Simulation summary

Crystal	Symmetry	Case	Theory	Result	observed
S4SiZn2	No. 121	neutral vacant zinc site	r2SCAN	change of the net moment by a vacancy 2 μB	-
PbSe4Sr3	No. 221	-	r²SCAN+rVV10	density 5.43 g/cm³; energy above competing phases -1 meV/atom; cohesive energy 4.43 eV/atom	-
Al5Ga3O16Zn4	No. 1	gold interstitial	the study of a defect (r²SCAN, against HSE06's band edges)	defect's formation energy in mid-gap, under the growth that favours it 5.38 eV; mid-gap cost of interstitial Au from its element 5.38 eV	-
Ca12RhCu11As12	P-62m	(10-10) surface	r2SCAN	work function 4.00 eV	-
Be2C3Si2	No. 119	-	r2SCAN	formation energy -0.27 eV per atom	-
S2SeY2	No. 71	-	HSE06	calculated band gap 2.68 eV	-
(10-2)-oriented Br3Cd2Cl7Tl6 surface	No. 6	-	r²SCAN+rVV10	surface energy 0.24 J/m²	-
As2ClFGe2S6	No. 2	-	HSE06+D3	net magnetic moment 0.00 μB per atom	-
B5CN4	Pmma	(103) surface	r2SCAN	surface energy 3.12 J/m²	-
LiSn2N3	Cmc21	-	r2SCAN	formation energy -0.13 eV per atom	-
LaGa2	P6/mmm	-	r2SCAN	formation energy -0.82 eV per atom	formation enthalpy -207.6 kJ/mol (298 K, direct synthesis calorimetry)
Mg7GeSe2S6	Fm-3m	-	r²SCAN+rVV10	bulk modulus 76 GPa	-
Gd8AgGa7O24	P1	-	r2SCAN	density 8.10 g/cm³; energy above competing phases 54 meV/atom; cohesive energy 5.86 eV/atom	-
(0001)-oriented O13Sr5V3 surface	No. 147	-	r²SCAN+U	adsorption energy of H on an anion 0.44 eV	-
Be3AlN3	R3m	-	HSE06	calculated band gap 5.36 eV	-
Cr5Si	No. 65	-	PBEsol	volume 11.2 Å³ per atom	-
Cs3O5Sb	No. 19	no spin	r2SCAN	density 4.80 g/cm³; cohesive energy 3.52 eV/atom	-
N9Ni26Zn8	No. 38	-	r2SCAN	volume 10.3 Å³ per atom	-
SbSeTa8	No. 51	-	r2SCAN	density 13.88 g/cm³; energy above competing phases 59 meV/atom; states at Fermi level 0.68 per eV per atom	-
ZrNi4Zn	F-43m	(100) surface, no spin	r2SCAN	surface energy 2.24 J/m²	-
CuY	No. 221	-	r2SCAN	density 6.10 g/cm³; energy above competing phases 21 meV/atom; cohesive energy 4.23 eV/atom; states at Fermi level 0.53 per eV per atom	-
(0001)-oriented Pd6TaTi surface	No. 194	-	r2SCAN	surface energy 1.72 J/m²	-
RbYHf2O6	P21/c	-	r2SCAN	net magnetic moment 0.00 μB per atom	-
Nb3Re	No. 225	-	r2SCAN	net magnetic moment 0.00 μB per atom	-